When CaLuAgTe₃ [R3m] is calculated with r²SCAN, the average volume per atom is 31.5 Å^3/atom.
Measurements on CrO(OH) (Pmn21) find a volume of 7.82 Å³/atom (diffraction). We ran r²SCAN on CrO(OH) [Pmn21] and found that its average volume per atom is 7.8 Å^3/atom.
We ran r²SCAN+U on Ni₂Fe₃F₁₀ [C2/m] and found that its density is 4.54 g/cc.
When RaCd₂As₂ [I4/mmm] is calculated with PBEsol, harmonic, the softest optical mode frequency at q = 0 in GGA-PBEsol (negative if unstable) is 50 cm-1, the GGA-PBEsol frequency of the top Gamma-point phonon excluding the LO shift is 165 cm-1, the PBEsol-calculated frequency of the lowest-lying cell-doubling phonon (negative for an unstable mode) is 30 cm-1, the most negative imaginary-mode wavenumber calculated with the PBEsol functional (0 if none) is 0 cm-1, the highest phonon frequency calculated with PBEsol is 184 cm-1 and the average phonon frequency (PBEsol) is 98 cm-1.
We ran rev-vdW-DF2 on CdI2-type TiBr2 [P-3m1] and found that its calculated Eg is 0.00 eV.
We ran r²SCAN on rubidium copper trichloride [Pnma] (remark: the magnetic order is undecided) and found that its magnetization M is 0.20 Bohr magnetons per atom.
We ran r²SCAN+rVV10 on Na₂ZnGeO₄ [I4̄] and found that its density is 4.04 g/cc and its atomisation energy per atom is 4.34 eV per atom.
When ZrNi₄As₂ [P4₂/mnm] is calculated with r²SCAN, the density is 8.58 g/cc, the E_hull (compound itself excluded from the hull) is -15 meV per atom, the atomisation energy per atom is 4.86 eV per atom and the density of states at the Fermi energy is 0.74 per eV per atom.